Calculated properties

Sc2Zr3N4 [P-3m1] | PBEsol | volume per atom: 13 Å^3/atom
Li6Sr4TaNbN8 [C2] | PBEsol | volume per atom: 14 Å^3/atom
bismuth selenoiodide [P2_1/m] | LAK (remark: doubtful: it includes the strain energy of another functional's geometry) | heat of formation: -0.5 eV/atom; vs measured: BiSeI (Pnma): formation enthalpy -103 kJ/mol, or -0.355 eV per atom (at 298 K, by electromotive force measurements)
MnPt4Ni4 [I4/mmm] | PET-OMat-S (machine-learned potential) | polycrystalline shear modulus in the Voigt-Reuss-Hill approximation: 72.99 GPa | E_Hill: 193.1 GPa | single-crystal elastic constant C11: 291.5 GPa | single-crystal elastic constant C12: 104.0 GPa | single-crystal elastic constant C13: 151.2 GPa | single-crystal elastic constant C33: 241.3 GPa
RhPt5 [P4/mmm] | r²SCAN+rVV10 (remark: doubtful: it includes the strain energy of another functional's geometry) | heat of formation: 0.0 eV/atom
Ru7Rh2Ni [P3m1], -3% biaxial strain in the (0001) plane | PBEsol | density of electronic states g(E) within roughly 0.2 eV on either side of the Fermi level: 0.952 states/eV per atom | elastic strain energy: 54.61 meV per atom | mean in-plane stress (negative in compression): -23.83 GPa
tin ditelluride [P6_3mc] | SCAN | density of electronic states g(E) within roughly 0.2 eV on either side of the Fermi level: 0.397 states/eV per atom
OsSn2 [I4/mcm] | PBEsol | density of electronic states g(E) within roughly 0.2 eV on either side of the Fermi level: 0.786 states/eV per atom
Au7Ni2 [P-31m], -1.5% uniaxial strain along [1-100] | HSE06 | volume per atom: 16 Å^3/atom
Mg3HgTeSe3 [R3m] | HSE06 | volume per atom: 29 Å^3/atom
Fe7Co [I4/mmm] | LDA | volume per atom: 10 Å^3/atom
Cd4SnS2Se3 [R-3m] | r2SCAN | volume per atom: 23 Å^3/atom